Benchmark for Sc2CrB6 (Pbam)

Volume: calculated: r2SCAN 9.32 Å³/atom | lab: 8.91 Å³/atom (diffraction)